Calculated properties

compound; space group; system; experimental value; theory; remark; result
As1 Au1 Ba1 Ca1; F-43m, no. 216; -; -; PET-OMAD-S (machine-learned potential); -; "longitudinal speed of sound in a polycrystal 3.122 km/s; transverse speed of sound in a polycrystal 1.549 km/s; elastic Debye temperature 172.9 K"
C1 Ir1 Sr2 Zn1; P4/mmm, no. 123; -; -; r2SCAN+SOC; -; formation energy -0.25 eV per atom
Al3 Ni5; Cmmm, no. 65; -; -; CHGNet 0.3.0 (machine-learned potential); doubtful: it relaxed to a cell whose proportions differ from the given one's by over 8%; volume 11.6 Å³ per atom
galena (PbS); Fm-3m, no. 225; +4.5% shear strain between [110] and [001]; unstrained PbS (Fm-3m): highest zone-centre phonon = 65 cm⁻¹ (at 300 K); DFT (LDA); without LO-TO splitting; highest zone-center phonon frequency 88 cm⁻¹
Heusler MnCo2Sn; -; +1.5% uniaxial strain along [110]; unstrained MnCo2Sn (Fm-3m): volume = 13.57 Å³/atom (diffraction); SevenNet-l3i5 (machine-learned potential); -; volume 13.5 Å³ per atom
Ag2 F6 Pt1; R-3, no. 148; +1.5% shear strain between [1-100] and [0001]; -; r2SCAN+SOC; -; "energy relative to the unstrained cell 0.102 meV/atom; shear stress 0.154 GPa"
Pt3 S2 Se2 Te2; P3m1, no. 156; -; -; r2SCAN+D3(BJ); -; formation energy -0.41 eV per atom
Mg1 N4 Ni1 Th2; Pmm2, no. 25; +3% shear strain between [001] and [100]; -; DFT (r2SCAN); -; "mean distance to the nearest neighbour 2.181 Å; shortest distance from Th to its first shell of neighbours 2.282 Å; longest distance from Th to its first shell of neighbours 2.843 Å"
rhombohedral Ca3SiO5; R3m; -; refractive index = 1.718 (hatrurite, at 589 nm, along c), size of the birefringence = 0.006 (hatrurite, at 589 nm, approximate value, natural mineral); AK13; -; "mean electronic relative permittivity 2.887; long-wavelength refractive index (mean over directions) 1.699; birefringence (extraordinary less ordinary index) -0.004"
Ca8 Ge1 P2 Sn1; I4/mmm, no. 139; at 3 GPa; -; DFT-PBEsol; -; computed band gap 0.00 eV
Fr1 H1 Ni1; Cmcm, no. 63; -; -; DFT-PBEsol; -; density of states within about 0.2 eV of the Fermi level 0.409 states/eV per atom
Se2 Ta1; R-3m, no. 166; +2% biaxial strain in the (0001) plane; -; optB88-vdW; -; "density of states within about 0.2 eV of the Fermi level 0.651 states/eV per atom; mean Fermi velocity 4.218 10⁵ m/s; energy relative to the unstrained cell 8.525 meV/atom; mean in-plane stress, positive in tension 2.760 GPa"
rock-salt CdS; Fm-3m, no. 225; +3% uniaxial strain along [001]; -; PBEsol+D3(BJ); -; "energy relative to the unstrained cell 6.214 meV/atom; uniaxial stress, positive in tension 3.496 GPa"
Mg1 Se3 Te2 Zn4; R3m, no. 160; -; -; DFT-PBEsol; -; volume 25.4 Å³ per atom
Al1 As1 O8 Sb1 Y1; I-4m2, no. 119; on the lattice of YScSbAsO8; -; DFT (r2SCAN); without LO-TO splitting; highest zone-center phonon frequency 895 cm⁻¹
As1 N6 Sb1; R3, no. 146; -; -; PET-OMAD-S (machine-learned potential); -; "shear modulus (Hill average) 52.96 GPa; Young's modulus (Hill average) 132.9 GPa; elastic constant C11 107.4 GPa; elastic constant C12 58.12 GPa; elastic constant C13 39.20 GPa; elastic constant C33 435.4 GPa"
In4 Pd3 Pt5; P-1, no. 2; -; -; vdW-DF-cx; doubtful: it includes the strain energy of another functional's geometry; energy of mixing from Pd2In and Pt2In in the C2/m structure -16.37 meV/atom
C5 Si2 Ta2 Ti1; P3m1, no. 156; -; -; DFT-PBEsol; -; volume 12.2 Å³ per atom
Br2 Ca1 Cl1 Na1; Cmcm, no. 63; -; -; DFT (r2SCAN); -; "hole mass (harmonic mean over directions) 1.422 m_e; highest zone-centre vibration of the computed cell 235.5 cm⁻¹"
Hf1 S5 Se1 Ti2; P3m1, no. 156; -; -; r2SCAN+D3(BJ); -; lowest optical phonon at the zone centre (negative if imaginary) 23.78 cm⁻¹
Ag1 Cd1 Sc2; P4/mmm, no. 123; -; -; DFT-PBEsol; -; "density of states within about 0.2 eV of the Fermi level 1.013 states/eV per atom; mean Fermi velocity 2.735 10⁵ m/s"
Cd3 Mo1 N4; Pmn21, no. 31; -; -; DFT (r2SCAN); -; formation energy -0.05 eV per atom
stannite Cu2ZnSnS4; -; +3% uniaxial strain along [100]; unstrained Cu2ZnSnS4 (I-42m): thermal conductivity = 3 W/(m K) (300 K, measured total conductivity of a poor electrical conductor); DFT-PBEsol; -; "lowest optical phonon at the zone centre (negative if imaginary) 70.76 cm⁻¹; mean lattice thermal conductivity at 300 K 12.47 W/(m K); lattice thermal conductivity across the c axis at 300 K 13.24 W/(m K); lattice thermal conductivity along the c axis at 300 K 10.93 W/(m K); mean lattice thermal conductivity at 300 K with a single isotope of each element 12.71 W/(m K)"
Ag1 Co2 Zr2; Immm, no. 71; -; -; hybrid DFT (HSE06); doubtful: it relaxed to a cell whose proportions differ from the given one's by over 8%; "density of states within about 0.2 eV of the Fermi level 0.532 states/eV per atom; spin polarisation near the Fermi level -7.89 %; largest spin moment on one atom 1.711 μB"
AlNbO4; F-43m; -; -; DFT-PBEsol; -; "transverse speed of sound in a polycrystal 3.089 km/s; elastic Debye temperature 362.6 K"
O8 Re2 W1; P-3m1, no. 164; -; -; rVV10; -; volume 15.6 Å³ per atom
Nb5 Zn1; Cmmm, no. 65; -; -; HSE03; -; "density of states within about 0.4 eV of the Fermi level 0.870 states/eV per atom; shear modulus (Hill average) 49.32 GPa; Young's modulus (Hill average) 134.8 GPa; highest zone-centre vibration of the computed cell 235.7 cm⁻¹; Poisson's ratio (Hill average) 0.367; longitudinal speed of sound in a polycrystal 5.261 km/s"
Ga1 In3 Sb4; P-43m, no. 215; -; -; DFT (r2SCAN); without LO-TO splitting; highest zone-center phonon frequency 193 cm⁻¹
Ag1 O2 Sc1; P63/mmc, no. 194; at 16 GPa; -; hybrid DFT (HSE06); -; computed smallest direct gap 4.038 eV
Mg3 Si2 Sr1; Pn-3m, no. 224; -; -; PET-OMat-S (machine-learned potential); -; "shear modulus (Hill average) 18.64 GPa; Young's modulus (Hill average) 49.14 GPa; highest zone-centre vibration of the computed cell 309.9 cm⁻¹; energy of mixing from Mg2Si and Sr2Si in the Fm-3m structure 147.6 meV/atom; Poisson's ratio (Hill average) 0.318; longitudinal speed of sound in a polycrystal 5.487 km/s"
Au1 Cd1 Na1 S2 Se2 Si1; P1, no. 1; -; -; DFT (r2SCAN); -; computed band gap 1.86 eV
MgCN2; R-3m; +0.5% biaxial strain in the (11-20) plane; -; mBEEF; -; computed smallest direct gap 5.556 eV